Task: estimate the r2SCAN result for NaNO3 (sodium nitrate) (Cc).
Answer: high-frequency relative permittivity 2.13, min. optical phonon freq. (Γ point) 70 1/cm, highest Γ-point phonon frequency including LO–TO splitting 1492 1/cm and mean polar phonon frequency 118 1/cm

Task: estimate the r²SCAN+rVV10 with independent particles and HSE06's gap, at 589 nm result for SrN3Cl (P21/m) (gap: HSE06, wavelength: 589, thickness: 500).
Answer: refractive index n at 589 nm (below the direct band gap) 1.91 and birefringence at 589 nm (if below the direct band gap) 0.639

Task: estimate the r2SCAN result for Rb4Na2O6 (Immm).
Answer: heat of formation -1.08 eV atom⁻¹

Q: What does r2SCAN give for TlRhNbLi (F-43m)?
A: The density is 10.53 g cm⁻³, the energy relative to competing phases is 135 meV/atom and the crystal binding energy relative to isolated atoms is 4.10 eV atom⁻¹.

Q: What does G0W0@r²SCAN give for CdMgGeSe4 (Pnma) (start: r²SCAN)?
A: The smallest vertical quasi-particle gap at the G₀W₀ level with an r²SCAN reference is 2.37 eV and the energy difference between the lowest direct and fundamental quasiparticle gaps (G₀W₀, r²SCAN starting point) is 0.00 eV.

Q: What does PBEsol, at 300 K with vibrations give for Mg3CuAl3Si2 (P-62m)?
A: The V(300 K) from PBEsol including phonons is 17.06 Å³ per atom.

Q: What does r2SCAN give for TlPbBO3 (P3)?
A: The V/N is 20.2 Å³ per atom.

Q: What does r2SCAN give for Nb4CaBaO8 (P-1) (temperature: 300)?
A: The lattice contribution to the thermal conductivity at 300 K, maximized over direction (Boltzmann equation, r2SCAN functional) is 19.31 W/mK, the average LTC at 300 K excluding isotope scattering, from r2SCAN Boltzmann transport calculations is 13.90 W/mK, the four-phonon contribution to the total scattering rate of heat-carrying phonons at 300 K (BTE, r2SCAN) is 3 % and the κ-weighted median phonon MFP (r2SCAN, BTE, 300 K) is 27.3 nm.

Task: estimate the r²SCAN+rVV10 result for PtRb2Se2 (Immm).
Answer: calculated smallest direct gap 1.56 eV

Task: estimate the DD-r²SCANH with spin-orbit coupling result for CsI2O5F (Cm).
Answer: smallest vertical gap relative to the band gap Eg, both from DD-r2SCANH 0.04 eV

Task: estimate the RPBE result for CrB-type CaSi (Cmcm) (compare: elements).
Answer: V0 (RPBE) 24.54 Å³ per atom and RPBE enthalpy of formation ΔHf at 0 K -0.504 eV atom⁻¹
Measurements on it find a volume of 24.22 Å³/atom (diffraction) and a formation enthalpy of -99.21 kJ/mol (powder, 298 K, Knudsen effusion mass spectrometry and microbalance).

Q: What does r2SCAN give for CdGeP2O8 (C2/m)?
A: The dω/dP of the highest-frequency Γ-point mode is 5.32 cm⁻¹ per GPa, the mode Grüneisen parameter of the highest-frequency zone-center phonon is 0.33, the pressure slope dν/dP of the highest-wavenumber Raman band is 5.32 cm⁻¹ per GPa, the lowest Grüneisen coefficient of Brillouin-zone-centre vibrations with frequencies exceeding 50 cm⁻¹ is 0.05, the B (hydrostatic compression) is 75 GPa and the maximum zone-center phonon frequency without the nonanalytic correction is 1204 1/cm.

Q: What does r2SCAN give for SnAlZnLi5 (R3m)?
A: The density is 3.14 g cm⁻³, the energy relative to competing phases is 45 meV/atom, the crystal binding energy relative to isolated atoms is 2.32 eV atom⁻¹ and the density of states at the Fermi level is 0.27 per eV per atom.

Q: What does r2SCAN give for CaRb2O2 (Ibam)?
A: The V/N is 22.2 Å³ per atom.

Task: estimate the r2SCAN result for BiPbNb6 (Pm-3).
Answer: net magnetic moment μ 0.00 μB per atom

Q: What does HSE06 give for SrBiO2Cl (Cmcm)?
A: The heat of formation is -2.05 eV atom⁻¹.

Q: What does PBEsol give for BaCN2 (barium cyanamide) (P63/mmc)?
A: The V/N is 19.4 Å³ per atom.

Task: estimate the r²SCAN+D4 result for GaAsH2Cl2 (Imm2).
Answer: V/N 21.1 Å³ per atom

Task: estimate the r²SCAN+rVV10 result for Mo3Ti2Si3 (I4/m).
Answer: V/N 14.4 Å³ per atom

Task: estimate the r²SCAN+rVV10 result for Rb2Ge2O5 (C2/c).
Answer: net magnetic moment μ 0.00 μB per atom

Q: What does r2SCAN give for VNa3Se4 (I-43m)?
A: The V/N is 24.7 Å³ per atom.

Task: estimate the r2SCAN result for IrSrAs (P213).
Answer: V/N 23.3 Å³ per atom

Task: estimate the anisotropic Eliashberg theory in PBEsol result for Ag2CaNaTe4 (I4mm).
Answer: critical temperature within the anisotropic Migdal–Eliashberg formalism 1.5 K

Task: estimate the r2SCAN result for PtTiSi (Pnma).
Answer: localised surface plasmon Q factor (−ε1/ε2) for 633 nm light 0.00, reflectance at 633 nm 52 %, T_vis (daylight, 10 nm thick film) 22 %, 633 nm reflectivity contrast between light polarizations 16 points, mean interband contribution to Im ε between 800 and 2500 nm 33.8 and mean absorption cross section per unit volume of a small sphere in water at wavelengths from 700 to 1350 nm 3.5 μm² per μm³

Task: estimate the r²SCAN+rVV10 result for CsBrF2 (C2/m).
Answer: shear modulus 10.6 GPa and modulus of elasticity 27.5 GPa

Task: estimate the r2SCAN result for Ba2NbMoO6 (Fm-3m) (no spin).
Answer: density 6.89 g cm⁻³, crystal binding energy relative to isolated atoms 6.19 eV atom⁻¹ and density of states at the Fermi level 0.391 per eV per atom

Q: What does PBEsol give for Sn3Pt2PdAc3 (P-62m)?
A: The Allen–Dynes logarithmic average frequency is 9.3 meV and the twice the first moment of the Eliashberg function α²F(ω) is 30 meV².

Q: What does r²SCAN+rVV10 give for CsCrBr3 (cesium chromium tribromide) (C2/c)?
A: The V/N is 31.3 Å³ per atom.
Experiment gives CsCrBr3 (P63mc) a volume of 32.44 Å³/atom (diffraction).

Task: estimate the r2SCAN result for Pb2Cs2O3 (R3m).
Answer: calculated energy gap 2.89 eV

Q: What does r2SCAN give for orthorhombic beryllium silicon nitride (Pna21)?
A: The calculated smallest direct gap is 5.96 eV.

Task: estimate the r2SCAN result for PbZn5La2 (Cmcm).
Answer: transport spin polarization (negative if minority spins dominate) 0.0 %, minimum plasma frequency over all directions 1.85 eV, highest Drude plasma frequency along any direction 3.65 eV, electron mean free path–resistivity product λρ_0 27.4 10⁻¹⁶ Ω m², ρλ figure of merit along the optimum axis 16.4 10⁻¹⁶ Ω m² and ρλ figure of merit along the least favorable axis 53.2 10⁻¹⁶ Ω m²

Task: estimate the r²SCAN+rVV10 result for Bi2O2(TeO3) (Aem2).
Answer: min. optical phonon freq. (Γ point) 31 1/cm, highest Γ-point phonon frequency including LO–TO splitting 767 1/cm and minimum eigenvalue of the static dielectric tensor 17.00